wurtzite BP [P63mc, hexagonal], ε_[11-20] = -1.6%, uniaxial by DFT (LDA) -> volume 11.2 Å³/atom; vs experiment: unstrained BP (F-43m): volume = 11.77 Å³/atom (diffraction)